First-principles data

When GaAl₂In₉N₁₂ (P31m, No. 157) is calculated with PET-OMat-S (machine-learned potential), the ΔEf is -0.19 eV/atom.
When In3GaSbP3 (R3m) is calculated with WC, the ΔEf is -0.17 eV/atom.
As measured, FeGa3 (P42/mnm) has a formation enthalpy of -0.257 eV/atom (powder, 298 K, direct synthesis calorimetry). When FeGa₃ (iron trigallide) (P4₂/mnm, No. 136) is calculated with DFT-PBEsol, the ΔEf is -0.29 eV/atom.
When NaLaOSe (R3m) is calculated with DFT-r2SCAN (remark: doubtful: it includes the strain energy of another functional's geometry), the ΔEf is -2.35 eV/atom.
When LaCuPt4 (Cmmm) is calculated with DFT-PBE (remark: doubtful: it includes the strain energy of another functional's geometry), the ΔEf is -0.67 eV/atom.
We ran DFT-PBE on CdCo₂O₄ (cadmium cobaltite) (Fd3̄m, No. 227) and found that its ΔEf is -1.05 eV/atom.
When ordered SiAs₀.₅P₀.₅ (Cm, No. 8) is calculated with PBE+D3(BJ), the ΔEf is -0.09 eV/atom.
We ran MACE-MPA-0 (machine-learned potential) on AlTaO₄ (aluminum orthotantalate) (Cmc2₁, No. 36) and found that its ΔEf is -2.88 eV/atom.
When ordered Sr₀.₅Ca₀.₅ZrNb₂O₈ (C2, No. 5) is calculated with DFT (LDA) (remark: doubtful: it includes the strain energy of another functional's geometry), the ΔEf is -3.41 eV/atom.
We ran DFT-PBE on Fe2Co3Ni3 (Pmmm) (remark: doubtful: it includes the strain energy of another functional's geometry) and found that its ΔEf is -0.03 eV/atom.
We ran DFT-PBEsol on V₃NbTa₂N₆ (P6̄, No. 174) and found that its ΔEf is -1.29 eV/atom.
When InNi₂ZrCd (Cmmm, No. 65) is calculated with LAK (remark: doubtful: it includes the strain energy of another functional's geometry), the ΔEf is -0.09 eV/atom.
When a sheet of ordered Hf₀.₅Zr₀.₅Se₀.₅S₂.₅ is calculated with SevenNet-0 (machine-learned potential), the ΔEf is -1.17 eV/atom.
We ran PET-OMat-S (machine-learned potential) on AgCd₇ (Fm3̄m, No. 225) and found that its ΔEf is 0.00 eV/atom.
When ordered Sn₀.₂₅Si₀.₂₅Ge₀.₅O₂ (Pmmm, No. 47) is calculated with DFT-r2SCAN (remark: doubtful: it includes the strain energy of another functional's geometry), the ΔEf is -2.01 eV/atom.
Experiment gives NbNi3 (Pmmn) a formation enthalpy of -130 kJ/mol (give or take 0.049, by calorimetry). We ran optB86b-vdW on NbNi3 (Pmmn) (remark: doubtful: it includes the strain energy of another functional's geometry) and found that its ΔEf is -0.30 eV/atom.